DFT results

Within SevenNet-0 (machine-learned potential), monoclinic TaCrMg₂N₄ (No. 10) (-0.75% uniaxial strain along [100]) is found to have a volume of 10 Å³/atom.
monoclinic Fe₂RhOsLa₄Si₈ (No. 8) was studied in DFT-PBEsol, where its volume equals 18 Å³/atom.
rhombohedral ordered Cd₀.₂₅Hg₀.₇₅Te (No. 160) was studied in PET-MAD-S 1.6+D3(BJ) (machine-learned potential), where its volume equals 35 Å³/atom.
orthorhombic ordered AgGe₀.₅Si₀.₅Te₂ (No. 39) was studied in DFT (r2SCAN), where its volume equals 32 Å³/atom.
orthorhombic Zr₃GeP (No. 63) was studied in r²SCAN+rVV10, where its volume equals 20 Å³/atom.
orthorhombic molybdenum diarsenide (No. 36) was studied in DFT-PBEsol, where its volume equals 17 Å³/atom. Measurements on MoAs2 (C2) find a volume of 16.77 Å³/atom (diffraction).
Within PET-OMat-S+D3(BJ) (machine-learned potential), monoclinic C₃₈H₂₂ (No. 14) (at 2 GPa) is found to have a volume of 9 Å³/atom. Measurements on C38H22 (P21/c) at ambient pressure find a volume of 10.64 Å³/atom (173 K, diffraction).
trigonal ordered In₀.₂₅Al₀.₇₅Sb₀.₆₂₅As₀.₃₇₅ (No. 156) was studied in DFT (r2SCAN), where its volume equals 28 Å³/atom.
rhombohedral CrV₂TiC₄ (No. 160) was studied in GFN1-xTB (tight binding), where its volume equals 8 Å³/atom.
TaW7 (P4/mmm) (+2% biaxial strain in the (100) plane) was studied in N12, where its volume equals 16 Å³/atom.
triclinic PtHfS₄ (No. 1) was studied in rev-vdW-DF2, where its volume equals 21 Å³/atom.
monoclinic dysprosium pyrosilicate (No. 12) was studied in hybrid DFT (HSE06), where its volume equals 13 Å³/atom. When Dy2Si2O7 (P-1) is measured, the volume is 12.03 Å³/atom (293 K, diffraction).